{"compound": "YP₁₂I₃", "space_group": "P1̄, No. 2", "method": "r²SCAN+rVV10", "V/N [Å^3/atom]": 25.6}
{"compound": "Bi2Ti2SnAs2O12", "space_group": "R3", "method": "r²SCAN", "net spin moment [Bohr magnetons per atom]": 0.00}
{"compound": "UBeO₄", "space_group": "Cmcm, No. 63", "method": "HSE06", "calculated Eg [eV]": 3.74}
{"compound": "KBaLaTi3O9", "space_group": "Cm", "method": "r²SCAN", "density [g/cm3]": 5.39, "E_coh [eV per atom]": 6.46}
{"compound": "SrS2", "space_group": "I4/mcm", "method": "r²SCAN, fully quasi-harmonic", "αV/3 at 300 K (r2SCAN, full QHA) [10⁻⁶/K]": 15.7}
{"compound": "TiSrO₃", "space_group": "Ima2, No. 46", "method": "r²SCAN", "V/N [Å^3/atom]": 11.9, "experiment": "TiSrO3 (Pm-3m): volume = 11.91 Å³/atom (diffraction)"}
{"compound": "Rh₂NbB₂", "space_group": "P3₁, No. 144", "system": "pair: Nb Rh", "method": "PET-MAD, in a cluster expansion on structures that the potential relaxed and DFT didn't", "remark": "or higher", "complete disordering temperature (MLIP-based cluster expansion) [K]": 4000}
{"compound": "TlNaO₂", "space_group": "R3̄m, No. 166", "method": "r²SCAN", "V/N [Å^3/atom]": 13.4}
{"compound": "InPS₄", "space_group": "I4̄, No. 82", "method": "HSE06", "calculated Eg [eV]": 3.31, "experiment": "band gap = 3.44 eV"}
{"compound": "demicheleite-(Cl) (BiSCl)", "method": "r²SCAN", "clamped-ion dielectric permittivity ε(∞)": 6.71}
{"compound": "CsSn2Cl5", "space_group": "I4/mcm", "method": "r²SCAN+rVV10", "density [g/cm3]": 3.79, "energy above the lowest-energy combination of other phases [meV per atom]": -12, "E_coh [eV per atom]": 3.33}
{"compound": "Cu₂BaS₂", "space_group": "Pnma, No. 62", "method": "r²SCAN", "density [g/cm3]": 5.67, "energy above the lowest-energy combination of other phases [meV per atom]": 3, "E_coh [eV per atom]": 4.27}
{"compound": "BePtOs₂", "space_group": "P4mm, No. 99", "method": "time-dependent r²SCAN", "TDDFT principal electron energy-loss peak position [eV]": 30.2}
{"compound": "Al3SiCN3", "space_group": "Pmn21", "method": "r²SCAN+D4", "minimum splitting between the top two valence bands near the VBM [eV]": 0.00, "lowest hole effective mass in any crystal direction [m₀]": 0.37, "splitting between the top two valence bands at the VBM [eV]": 0.08}
{"compound": "InLu₂Li", "space_group": "Fm3̄m, No. 225", "method": "r²SCAN", "V/N [Å^3/atom]": 23.9}
{"compound": "spinel Al₂ZnSe₄", "method": "r²SCAN+rVV10", "V/N [Å^3/atom]": 21.0, "experiment": "Al2ZnSe4 (I-4): volume = 23.58 Å³/atom (diffraction)"}
{"compound": "LiSbSiO₅", "space_group": "Cc, No. 9", "method": "r²SCAN", "density [g/cm3]": 4.24, "energy above the lowest-energy combination of other phases [meV per atom]": 2, "E_coh [eV per atom]": 5.16}
{"compound": "AgSeF₅", "space_group": "Fmm2, No. 42", "method": "rev-vdW-DF2", "density [g/cm3]": 3.65, "energy above the lowest-energy combination of other phases [meV per atom]": 74}
{"compound": "Ta₂Li₈O₅F₄", "space_group": "P2/m, No. 10", "method": "r²SCAN+rVV10", "formation energy per atom [eV per atom]": -2.73}
{"compound": "SnFe₆Ge", "space_group": "P4/mmm, No. 123", "method": "r²SCAN", "V/N [Å^3/atom]": 13.2}
{"compound": "α-NaN₃", "method": "HSE06", "calculated Eg [eV]": 5.38}
{"compound": "RaSbO₃", "space_group": "Fm3̄m, No. 225", "method": "r²SCAN", "net spin moment [Bohr magnetons per atom]": 0.00}
{"compound": "TaTlBr₅Cl₃", "space_group": "P1, No. 1", "method": "r²SCAN", "formation energy per atom [eV per atom]": -1.04}
{"compound": "Hg₃OCl", "space_group": "P1̄, No. 2", "method": "r²SCAN+rVV10", "density [g/cm3]": 9.09, "energy above the lowest-energy combination of other phases [meV per atom]": 69, "E_coh [eV per atom]": 1.70, "experiment": "Hg3OCl (poyarkovite, C2/c): density = 9.5 g/cm³ (natural mineral specimen, specific gravity)"}